DFT results

Calculations on Ta2Re4Fe6Os [#166] with r2SCAN yield an atomic volume of 13.4 Å3/atom.

Calculations on Co7AuAs16O48 [#12] with r2SCAN+U yield an atomic volume of 10.1 Å3/atom.

Calculations on Rh2SiSb [#11] with PBEsol yield an atomic volume of 16.1 Å3/atom.

Calculations on ordered RbCuTe0.5S0.5 [#59] with r2SCAN yield an atomic volume of 34.4 Å3/atom.

Calculations on Cs2Ag [#164] with r2SCAN+rVV10 yield an atomic volume of 71.0 Å3/atom.

Calculations on GaTaN2 [#160] with r2SCAN yield an atomic volume of 11.0 Å3/atom.

With r2SCAN, we obtain for CsYSc4Zr2N8 [R-3m] an atomic volume of 13.3 Å3/atom.

With rev-vdW-DF2, we obtain for TaRhTe2 [#53] an atomic volume of 23.7 Å3/atom.

With r2SCAN, we obtain for LaIr4Hg [#216] (non-spin-polarized) an atomic volume of 18.2 Å3/atom.

With r2SCAN, we obtain for PuMg7B16 [P6/mmm] an atomic volume of 9.9 Å3/atom.

Calculations on Cu3SbSe3 [#62] with HSE06+D3 yield an atomic volume of 19.6 Å3/atom. In experiments on Cu3SbSe3 (Pnma), the volume is 20.70 Å³/atom (diffraction).

Calculations on Ni3In2Al2 [#139] with r2SCAN yield an atomic volume of 14.6 Å3/atom.

Calculations on MnIr4Ga3 [#229] with r2SCAN yield an atomic volume of 13.8 Å3/atom.

Calculations on Sr3Mn2TiO9 [#164] with r2SCAN yield an atomic volume of 11.2 Å3/atom.

With r2SCAN, we obtain for Ti2Hg2N [#166] an atomic volume of 16.2 Å3/atom.

Calculations on Sr2BiRuO6 [C2/m] with r2SCAN yield an atomic volume of 14.3 Å3/atom.